Calculated properties

Calculations on BeRh₃₁Mg₃₂Si₃₂ (Cm, no. 8) (without spin polarization) with r2SCAN meta-GGA yield a ρ of 5.52 g/cc, a cohesive energy (E_coh) of 4.65 eV atom⁻¹ and a total DOS at the Fermi energy of 0.343 per eV per atom.

Calculations on beta-Gd₂B₄O₉ with an estimate of Ce³⁺'s light (r²SCAN+U ΔSCF and a learned potential's force constants) yield an estimated Ce³⁺ Stokes shift of 0.39 eV and an estimated FWHM of each of the two Ce³⁺ emission bands at 300 K of 256 meV.

With r2SCAN meta-GGA, we obtain for the RuCoNb (013) surface (Imma, no. 74) a surface formation energy of 2.64 J/m².

Calculations on SnTi₁₂Sr₇O₃₂ (Cm, no. 8) with the Bethe-Salpeter equation (on r²SCAN's bands) yield a Bethe-Salpeter binding energy Eb of the first singlet exciton of 0.660 eV and an E(S1) − E(T1) of 63.3 meV.

With the study of a defect in DD-RSH-CAM (with r²SCAN+rVV10's lattice and size correction), we obtain for a selenium-on-zinc antisite defect in ZnCd₃Se₄ (P4̄3m, no. 215) a donor ionisation energy EC − ED calculated with DD-RSH-CAM of 1.45 eV, a defect acceptor level above the VBM (DD-RSH-CAM) of 2.07 eV and a deepest defect level from the nearest band edge (DD-RSH-CAM) of 0.77 eV.

With r2SCAN meta-GGA, we obtain for WHo₂O₆ (P2/c, no. 13) a ρ of 9.20 g/cc and an energy relative to competing phases of -56 meV/atom.

Calculations on MnZr₅Sb₂ (I4/mcm, no. 140) with r2SCAN meta-GGA yield a maximum local moment m_max of 3.53 Bohr magnetons, a spontaneous magnetization of 0.00 T, an abs(P(EF)) of 0.00 % and a min(E_non-FM) − EFM of -39 meV per magnetic atom.

Calculations on a lead dopant on a tin site in SnBi₂S₄ (R3̄m, no. 166) with the study of a defect in HSE06 (with r²SCAN+rVV10's lattice and size correction) yield a HSE06 energy separation between the deepest defect level and the nearest band edge of 0.39 eV.

With an estimate of Ce³⁺'s light (r²SCAN+U ΔSCF and a learned potential's force constants), we obtain for CaY2BeO5 (Pna21) an estimated Ce³⁺ Stokes shift of 0.40 eV and an estimated FWHM of each of the two Ce³⁺ emission bands at 300 K of 263 meV.

Calculations on an interstitial silicon atom in SnCoFe₂ (F4̄3m, no. 216) with r2SCAN meta-GGA (remark: with the framework broken) yield a single-atom silicon binding energy in the host of -3.55 eV.

Calculations on CaIn2As2 (P63/mmc) with HSE06 hybrid DFT yield a computed band gap of 0.45 eV.

Calculations on Ga₃Fe₂Mn₄ (I4/mmm, no. 139) with r2SCAN meta-GGA yield a surface energy weighted by Wulff facet area fractions of 1.37 J/m², a particle flatness (Wulff model) of 1.09, an elongation of the crystal's equilibrium form of 1 and a formation energy of a 5 nm nanoparticle of 0.045 eV atom⁻¹.

With r2SCAN meta-GGA, we obtain for La₄Ra₃O₉ (Cc, no. 9) a bulk modulus B of 65 GPa.

Calculations on ReZn₈Mg₂₃Te₃₂ (P4̄2m, no. 111) with r²SCAN+rVV10 yield a bulk modulus B of 42 GPa.

With r²SCAN+rVV10, we obtain for SrZrTe3 (Pnma) an elastic shear modulus of 21 GPa and a Young modulus of 53 GPa.

With r2SCAN meta-GGA, we obtain for the Fe₁₂Zr₂P₇ (101̄0) surface (P6̄, no. 174) (remark: on the Fe2P side of (10−10), next to Fe) a r2SCAN activation energy for dissociation of adsorbed H₂ of 0.22 eV, an adsorption energy ΔE_ads of H₂ dissociated into neighboring fragments, calculated with r2SCAN of -0.69 eV and a H₂ dissociation TS energy (r2SCAN) of -0.21 eV.

Calculations on Ti2Si3 (Fmmm) with DFT (PBEsol) yield a formation energy from the elements of -0.64 eV atom⁻¹.

With r2SCAN meta-GGA, we obtain for Cd₅Se₄S (P3m1, no. 156) a formation energy from the elements of -0.77 eV atom⁻¹.

Calculations on the BiS₂ (010) surface (C2/m, no. 12) (atoms: as cut) with HSE06, as a correction to r²SCAN+rVV10 yield an E_vac − E_VBM (HSE06) of 5.35 eV and a HSE06 electron affinity of 3.73 eV.

Calculations on the VCd₁₁Hg₁₂O₂₄ (101̄) surface (C2/m, no. 12) with r2SCAN meta-GGA yield a work function φ of 4.07 eV.

Calculations on the (10-11) surface of Ta2GaC MAX phase (P63/mmc) with r2SCAN meta-GGA yield a surface formation energy of 2.33 J/m².

With HSE06 hybrid DFT, we obtain for La4Zn3O9 (P21/c) a computed band gap of 4.32 eV.

Calculations on La₃SbO₇ (Cmcm, no. 63) with r²SCANh yield a formation energy from the elements of -3.18 eV atom⁻¹.

With HSE06+D3, we obtain for MoTe₁₆Se₇O₅₆ (Cm, no. 8) a computed band gap of 4.20 eV.